DFT results

PET-MAD-S 1.6+D3(BJ) (machine-learned potential) run on Au3 Rb1 S2 (P3̄m1) finished: frequency of the lowest Γ-point optical mode (negative values denote imaginary frequencies) = 48.47 cm^-1
MGGAC run on B1 La1 Pt3 (Pm3̄m) finished: N(E) within ~0.2 eV of E_F = 0.686 states/eV per atom
r²SCAN run on B2 ScZn (Pm3̄m) finished: N(E) within ~0.4 eV of E_F = 0.738 states/eV per atom, maximum phonon frequency at Γ (simulation cell) = 220.2 cm^-1
r²SCAN run on CaY2Al9 (R-3m) finished: mass density = 3.221 g cm⁻³, average nearest-neighbor distance ⟨d_NN⟩ = 2.833 Å, a-axis lattice constant = 5.601 Å, c-axis lattice parameter = 26.23 Å, mean bond length between the Ca site and its 20 nearest neighbours = 3.485 Å
PET-MAD-S 1.6 (machine-learned potential) run on Al4 Ga2 La1 Zn1 (P4/mmm) finished: frequency of the lowest Γ-point optical mode (negative values denote imaginary frequencies) = 61.54 cm^-1
LDA run on ordered Sc₀.₆₂₅Al₀.₃₇₅N (P4mm) (remark: doubtful: it includes the strain energy of another functional's geometry) finished: formation energy = -2.0 eV per atom
LDA run on Mo1 Se4 Ta1 (P6̄m2) finished: N(E) within ~0.2 eV of E_F = 0.455 states/eV per atom
LDA (VWN) run on Cu1 O1 Te1 Y1 (P4/nmm) finished: effective mass of electrons = 1.35 m_e
optB88-vdW run on In4Ga2P3As3 (Pmm2), on the lattice of In4Ga2P3Sb3 finished: calculated band-gap energy = 0.0 eV
r²SCAN run on CdY2SiO6 (R-3) finished: low-frequency dielectric constant = 17
MS2 run on Ag1 Al3 Ir2 Zr3 (P6̄2m) finished: N(E) within ~0.2 eV of E_F = 0.279 states/eV per atom
r²SCAN run on In1 Mg1 Pt2 (P4/mmm), at the lattice parameters of MgNi₂In finished: N(E) within ~0.2 eV of E_F = 0.355 states/eV per atom, Fermi-surface average of v_F = 8.422 10⁵ m/s, orientationally averaged unscreened plasma frequency = 7.864 eV, intraband plasma energy for polarisation parallel to the basal plane = 7.651 eV, c-axis Drude plasma frequency = 8.273 eV, ⟨ρλ⟩ (orientational average) = 8.267 10⁻¹⁶ Ω m²
r²SCAN run on Ga1 Hf1 Mg1 Zn1 (Pmmm), biaxially strained by +1.5% in the (010) plane finished: a-axis lattice constant = 3.949 Å, cell parameter along the b axis = 4.103 Å, c-axis lattice parameter = 4.360 Å, mass density = 7.942 g cm⁻³, average nearest-neighbor distance ⟨d_NN⟩ = 2.847 Å, min. Zn–1NN distance = 2.847 Å
r²SCAN run on F1 H2 K3 (P3̄m1) finished: low-frequency dielectric constant = 6
PBEsol run on As1 Cs2 F6 Rb1 (Fm3̄m) finished: calculated band-gap energy = 4.4 eV
r²SCAN run on ordered Ba₀.₅Sr₀.₅PtO₃ (Amm2) finished: frequency of the lowest Γ-point optical mode (negative values denote imaginary frequencies) = 89.21 cm^-1
r²SCAN run on Mo1 Ru3 Si2 (P4/mmm) finished: formation energy = -0.5 eV per atom
DD-RSH-CAM run on InAlP2 (P-4m2), +1.5% biaxial strain in the (110) plane finished: calculated band-gap energy = 2.1 eV [measured: In0.5Al0.5P (zincblende random alloy, F-43m): smallest direct gap 2.6 eV (film, low-temperature optical absorption)]
r2SCAN+D3(BJ) run on Ti4SnGeAs2Te4 (I-42m), at 4.5 GPa finished: mean atomic volume = 19 A^3/atom
r²SCAN run on ordered Cd₀.₂Hg₀.₆Zn₀.₂S (R3m), P = 1 GPa finished: mean atomic volume = 24 A^3/atom
rVV10 run on Hf2 S1 Se5 Zr1 (P3m1) finished: frequency of the lowest Γ-point optical mode (negative values denote imaginary frequencies) = 18.14 cm^-1
PBEsol run on ordered AlP₀.₅As₀.₂₅Sb₀.₂₅ (P4̄2m) finished: elastic stiffness c13 = 54.91 GPa, elastic stiffness c33 = 107.7 GPa, elastic stiffness c44 = 49.41 GPa, polycrystalline Poisson's ratio ν (Hill average) = 0.274, theoretical Vickers hardness (H_v, empirical model) = 5.835 GPa, longitudinal wave speed c_L in a polycrystal = 6.141 km/s
r²SCAN run on Al2 Co3 V1 (P4/mmm) finished: total magnetic moment per atom = 0.4 μB per atom
DD-RSH-CAM+SOC run on NaLuRuH6 (F-43m) finished: calculated band-gap energy = 5.0 eV
DD-RSH-CAM run on K2LaYO4 (P2/m) finished: calculated band-gap energy = 6.8 eV
Stillinger-Weber (force field) run on ordered Hg₀.₁₂₅Zn₀.₈₇₅Se (P3m1) finished: G_Hill = 25.93 GPa, modulus of elasticity (Hill average) = 68.26 GPa, elastic stiffness c11 = 101.5 GPa, elastic stiffness c12 = 46.13 GPa, elastic stiffness c13 = 41.05 GPa, elastic stiffness c33 = 97.49 GPa
PBEsol run on Ge1 Ir1 La1 (P4/nmm) finished: elastic stiffness c33 = 78.16 GPa, elastic stiffness c44 = 26.93 GPa, orientationally averaged unscreened plasma frequency = 2.145 eV, intraband plasma energy for polarisation parallel to the basal plane = 1.957 eV, c-axis Drude plasma frequency = 2.478 eV, ⟨ρλ⟩ (orientational average) = 32.80 10⁻¹⁶ Ω m²
LDA run on Bi2 La1 Ni1 (P4/nmm), at the lattice parameters of LaPdBi₂ finished: N(E) within ~0.2 eV of E_F = 0.727 states/eV per atom
HSE06 run on Ag3 V1 (Pm3̄m) finished: total magnetic moment per atom = 0.9 μB per atom
HSE06 run on Al1 Cu1 Pd1 Rh1 (F4̄3m), biaxially strained by +1% in the (111) plane finished: calculated band-gap energy = 0.0 eV
PET-OMAD-S (machine-learned potential) run on Au5 In1 (P4/mmm) finished: frequency of the lowest Γ-point optical mode (negative values denote imaginary frequencies) = 39.20 cm^-1
r²SCAN run on In2Ga4AlP7 (Imm2), +2% uniaxial strain along [100] finished: frequency of the lowest Γ-point optical mode (negative values denote imaginary frequencies) = 54.01 cm^-1, one-third of the trace of the high-frequency dielectric tensor = 9.252, long-wavelength index of refraction (isotropic average) = 3.042